1. Cs4(N3)3Br (Im-3), start: r²SCAN: GW (G0W0 from r2SCAN) calculated Eg 6.4 eV
2. Zr2N2ICl (R3m): HSE06 with spin-orbit coupling calculated Eg 1.1 eV
3. CoVO4 (Cmmm): HSE06 calculated Eg 0.8 eV
4. La2BeN2 (I4/mmm): PBE calculated Eg 0.0 eV
5. Bi2CdTe4 (R-3m): HSE06 calculated Eg 0.9 eV
6. CsCl-type PdIn: r2SCAN calculated Eg 0.0 eV; vs expt.: band gap 0 eV (B2, a metal, no gap)
7. rhombohedral graphitic C3N4 (R3m): HSE06 calculated Eg 2.8 eV
8. KNa(BH4)2 (P-4m2): HSE06 calculated Eg 7.5 eV
9. RaSrAs2 (P-62m), start: r²SCAN: GW (G0W0 from r2SCAN) calculated Eg 1.2 eV
10. NaNH2 (Pmmn): HSE06 calculated Eg 3.6 eV
11. LiScSe2 (R-3m): HSE06 calculated Eg 2.0 eV
12. RaCuP (P63/mmc): r2SCAN+rVV10 calculated Eg 0.0 eV
13. LiI3 (P42/m): r2SCAN+D4 calculated Eg 1.5 eV
14. beta-ZrNCl: HSE06 calculated Eg 2.8 eV; vs expt.: band gap 2.5 eV
15. MgIn2Te4 (I-42m): HSE06 calculated Eg 1.5 eV
16. SrLaHg2As3 (P21/m): r2SCAN+rVV10 calculated Eg 0.0 eV
17. LiPtAlGe (F-43m): r2SCAN calculated Eg 0.0 eV
18. LiSbS2 (P41212): HSE06 calculated Eg 0.9 eV
19. Hg3TiSe2F6 (P-3m1): HSE06 calculated Eg 3.8 eV
20. ZrTi3Hg5 (I4mm): PBEsol calculated Eg 0.0 eV
21. ScZrTe2 (P-6m2): PBEsol calculated Eg 0.0 eV
22. Sr2CdAs2 (Cmc21): HSE06 calculated Eg 1.2 eV
23. inverse perovskite Ca3SnN: r2SCAN+rVV10 calculated Eg 0.0 eV
24. Ba8HfSn7O24 (Pm-3m): DD-r2SCANH with spin-orbit coupling calculated Eg 4.3 eV
25. LaScS3 (Pnma): HSE06 calculated Eg 2.8 eV
26. K2Pb2O3 (R32): HSE06 calculated Eg 2.6 eV
27. BrF3 (Cmc21): r2SCAN+rVV10 calculated Eg 2.8 eV
28. YSeF (Pmmn): HSE06 calculated Eg 2.9 eV
29. LiPd2B (R-3m): r2SCAN calculated Eg 0.0 eV
30. Cu2GeS3 (Imm2), no spin: HSE06 calculated Eg 0.8 eV; vs expt.: Cu2GeS3 (Cc): band gap 1.65 eV (powder, 295 K, quantum-efficiency edge)
31. LiFeS2 (I-42d): HSE06 calculated Eg 2.5 eV
32. NaCd(SCN)3 (P63/m): DD-r2SCANH with spin-orbit coupling calculated Eg 6.8 eV